Calculated properties

rhombohedral CdHg2Zn2Te5 (No. 160) by mBEEF (remark: doubtful: it includes the strain energy of another functional's geometry) => formation energy per atom -0.40 eV/atom
hexagonal CeAgGe (No. 186) by r²SCAN-L => largest local magnetic moment (spin contribution) 0.892 μ_B; vs observed: ordered moment = 1.6 μB (for Ce, neutron powder diffraction)
tetragonal TiTe (titanium monotelluride) (No. 129), neutral N in an interstitial position, 32-atom cell, Te-rich growth conditions by rVV10 => energy of formation -1.29 eV
orthorhombic Ga4NP2As (No. 25), neutral As vacancy, 32-atom cell, chemical potentials of the pure elements by r²SCAN+SOC => energy of formation 2.55 eV
triclinic Ag8SeTe3 (No. 1), neutral Ag vacancy (next to 3 Ag and 3 Te), 24-atom cell, chemical potentials of the pure elements by PET-MAD-S 1.6 (machine-learned potential) => energy of formation 0.24 eV
YScInN3 (Pmmn), (010) surface, 4.7 Å film by r2SCAN => surface energy 1.00 J/m^2
tetragonal VRuGa (No. 107), (110) face, 10.6-Å-thick slab by PET-OMat-S (machine-learned potential) => surface energy 1.62 J/m^2
CsLiPbSe2, film, in (001) orientation,, ≈10-Å-thick layer with the outermost Cs substituted by Rb, indices in the ordered crystal's lattice basis by HSE12 => theoretical lowest direct bandgap 2.515 eV
Sr3La4O9 (R3), neutral Sr-on-La antisite (site 2 of 4), 32-atom cell by r²SCAN+D4 => net spin magnetization integrated over the cell 1 μ_B, largest local magnetic moment (spin contribution) 0.142 μ_B
Ti5Ru6Zn (Immm), neutral Zn-on-Ti antisite (site 1 of 3), 24-atom cell, from the pure elements by PET-OMat-S (machine-learned potential) => energy of formation 1.79 eV
MgLaCu (P-62m), neutral La-on-Cu antisite (9-fold site), 27-atom cell, from the pure elements by r²SCAN+SOC (remark: doubtful: it includes the strain energy of another functional's geometry) => energy of formation 1.22 eV
rhombohedral CoRh3As4S4 (No. 146) by r2SCAN => hole effective mass mh* harmonically averaged over directions 0.456 m_0, median of the energy distribution of optical transitions 3.309 eV, alloy formation enthalpy from the P213 parent compounds RhAsS and CoAsS 9.975 meV per atom
hexagonal Sc6Sb2P (No. 189) by r2SCAN => electronic density of states near the Fermi level (within about 0.4 eV) 1.058 states/eV per atom
monoclinic Ba2CuAg3O4 (No. 12) by r2SCAN => conduction-band effective mass 1.09 m_0
Y7Rh3 (P63mc), Lu substituting for Y (site 1 of 3), 1 in 28 by HSE06 => energy of substitution -0.10 eV
tetragonal MnSn2 (manganese distannide) (No. 140), Lu-for-Sn substitution, 1/16 substitution by HSE06 => electronic density of states near the Fermi level (within about 0.4 eV) 0.423 states/eV per atom, electron spin polarization in an energy window around EF -14.92 %, net spin magnetization integrated over the cell 32.07 μ_B, largest local magnetic moment (spin contribution) 4.330 μ_B
monoclinic Ge4STe3 (No. 8), I-for-Te substitution (site 1 of 4), 1/12 substitution by HSE06 => theoretical largest eigenvalue gap in the neighborhood of the Fermi level 0.426 eV, theoretical energy separation between the highest filled and lowest empty states 0.000 eV
Sc3AsS2 (P-3m1) by r²SCAN+SOC => electronic density of states near the Fermi level (within about 0.4 eV) 0.435 states/eV per atom
cubic Ba2PoMnO6 (No. 225) by AM05+U (remark: not the ground state) => largest local magnetic moment (spin contribution) 3.193 μ_B
Mg2HgZn5S8 (P3m1), neutral Zn vacancy (site 3 of 5), 64-atom cell, from the pure elements by MACE-MPA-0 (machine-learned potential) => energy of formation 3.61 eV
triclinic Cs2Li2TiO4 (No. 2), As-for-O substitution (site 2 of 4), 1/16 substitution by HSE06 (remark: doubtful: it relaxed to a cell whose proportions differ from the given one's by over 8%) => theoretical largest eigenvalue gap in the neighborhood of the Fermi level 1.780 eV, theoretical energy separation between the highest filled and lowest empty states 1.326 eV, net spin magnetization integrated over the cell 1 μ_B, largest local magnetic moment (spin contribution) 0.464 μ_B
tetragonal Cs2SnCl2At2 (No. 139), Ga-for-Sn substitution, 1/5 substitution by LDA => energy of substitution 0.20 eV
Ta2WMo2S10 (Cm) by rev-vdW-DF2 => electronic density of states near the Fermi level (within about 0.4 eV) 0.346 states/eV per atom
Cs2PbCl2Br2 (I4/mmm), (001) surface, 8.9 Å film by r2SCAN => surface energy 0.09 J/m^2
GaAl2BP4 (P3m1), (11-20) surface, 5.5 Å film by HSE06 => ionization potential 5.55 eV
tetragonal ZrTiO4 (zirconium titanate) (No. 109), (110) face, 7.1-Å-thick slab by LDA => EA 5.23 eV
orthorhombic Cu4Sn3Bi (No. 25), Cd-for-Bi substitution, 1/4 substitution by PBEsol => energy of substitution -0.05 eV
triclinic CsVSSe2 (No. 2) by HSE12 => largest local magnetic moment (spin contribution) 1.218 μ_B
rhombohedral GaGeSb (No. 166) by HSE06 => electronic density of states near the Fermi level (within about 0.2 eV) 0.036 states/eV per atom
Zr2TiNbN4 (P-6m2), (11-20) surface, 4.6 Å film by PBEsol => electronic density of states near the Fermi level (within about 0.2 eV) 0.799 states/eV per atom
triclinic GaAlSTeSe (No. 1) by LDA (remark: doubtful: it includes the strain energy of another functional's geometry) => formation energy per atom -0.62 eV/atom
tetragonal BaZn2Bi2 (No. 139), (100) face, 5.0-Å-thick slab by SOGGA (remark: doubtful: it includes the strain energy of another functional's geometry) => surface energy 0.59 J/m^2